Computed values

Au8Ag3In2 (Cmmm), (110) surface, 21.0 Å film by TM -> electronic DOS in a window of about ±0.2 eV centered on the Fermi energy 0.295 states/eV per atom
Co8SiGe3 (No. 6) by PBEsol -> average volume per atom 10.9 Å³ per atom
Hf2GeSiO8 (No. 35), Nb_Hf defect (site 1 of 2), site fraction 1/8 by PBEsol -> cell parameter a 6.411 angstrom, b-axis lattice constant 6.460 angstrom, unit-cell parameter c 6.059 angstrom, avg. dopant–NN distance (6 neighbors) 2.026 angstrom, relative change in mean atomic volume -0.335 %
PbSe (P63/mmc) by PBEsol -> average volume per atom 28.5 Å³ per atom; vs lab value: PbSe (Fm-3m): volume 28.45 Å³/atom (120 K, diffraction)
Ni2Ca(10-10) surface (No. 194), 13.0 Å thin film by HSE03 (remark: doubtful: it includes the strain energy of another functional's geometry) -> surface formation energy 0.98 J/m2
Mo3ReS4Se4 (Imm2), neutral Re-on-Se antisite (next to 3 Mo), 24-atom cell, from the pure elements by r2SCAN+rVV10 -> energy of formation 6.32 eV
BaSrHg4 (F-43m) by r2SCAN+rVV10 (remark: doubtful: it includes the strain energy of another functional's geometry) -> formation enthalpy -0.44 eV atom⁻¹
RuB2 (Pmmn) by HSE06 -> calculated bandgap 0.00 eV; vs lab value: band gap 0 eV (a metal, no gap)